## Pd-Au-Cu compound Pd6AuCu [P4/mmm, no. 123]
MN12-L results
remark: doubtful
mean density of states in a window of roughly ±0.2 eV centred on EF: 0.921 states/eV per atom

## lanthanum manganese germanide (LaMnGe) [P4/nmm, no. 129]
DFT-r2SCAN results
remark: doubtful: it relaxed to a cell whose proportions differ from the given one's by over 8%
mean density of states in a window of roughly ±0.2 eV centred on EF: 0.466 states/eV per atom
degree of spin polarisation around EF: -55.61 %
largest atomic spin magnetic moment: 4.042 μ_B
orbital magnetic moment of the most magnetic element: 0.006 μ_B
experiment: ordered moment = 3.58 μB (for Mn, 2 K, neutron powder diffraction)

## Ag2ZnSi2 [C2/m]
DFT-HSE06 results
lowest zone-center optical phonon frequency (negative if imaginary): 47.80 1/cm

## rhodium germanide (Rh8Ge) [I4/mmm, no. 139], under biaxial strain of +3% in the (110) plane
DFT-HSE06 results
theoretical bandgap energy: 0.00 eV